HSE gives a lithium-on-magnesium substitution (4-fold site) in magnesium boron nitride (P4/mmm) (1 out of 24) (remark: doubtful) a theoretical widest gap near the Fermi level of 1.010 eV, a net spin moment of the cell of 0.000 μB and a largest spin moment on one atom of 0.000 μB.

In experiments on undoped BaMgBiF (LaOAgS-type (1111) tetragonal, P4/nmm), the band gap is 0.9 eV (powder, diffuse reflectance). HSE gives Ag substituting for Mg in BaMgBiF (P4/nmm) (1 in 8) a theoretical widest gap near the Fermi level of 1.273 eV, a theoretical gap between filled and empty levels of 0.000 eV and a largest spin moment on one atom of 0.116 μB.

When undoped La2NiO4 (Cmce) is measured, the optical gap is 4.0 eV (for charge-transfer excitations, at an unstated temperature). HSE predicts that Sc substituting for La in La2NiO4 (Cmce) (12.5% Sc) (remark: doubtful: the cell isn't fully relaxed) has a theoretical widest gap near the Fermi level of 2.857 eV, a theoretical gap between filled and empty levels of 2.857 eV, a net spin moment of the cell of 8 μB and a largest spin moment on one atom of 1.724 μB.

r²SCAN+D3(BJ)-ATM predicts that Si substituting for P (6-fold site) in KP (P212121) (1 in 16) (remark: doubtful) has a theoretical widest gap near the Fermi level of 0.706 eV.

PBEsol0 gives a lead-on-cobalt substitution in double perovskite La2FeCoO6 (R-3) (1 out of 4) a theoretical widest gap near the Fermi level of 1.673 eV, a theoretical gap between filled and empty levels of 0.000 eV, a net spin moment of the cell of 19 μB and a largest spin moment on one atom of 4.101 μB.

GGA-PBEsol gives a neutral oxygen self-interstitial in Rb2CdZn2O4 (C2/m) (36 atoms per supercell) a theoretical widest gap near the Fermi level of 1.294 eV and a theoretical gap between filled and empty levels of 1.294 eV.

HSE12 gives magnesium sesquicarbide (C2/m) a theoretical widest gap near the Fermi level of 2.629 eV and a theoretical gap between filled and empty levels of 2.629 eV.

As measured, In2Ge2O7 (C2/m) has a band gap of 4.43 eV. DFT-LDA gives thortveitite-type In2Ge2O7 (C2/m) a theoretical widest gap near the Fermi level of 2.034 eV and a theoretical gap between filled and empty levels of 2.034 eV.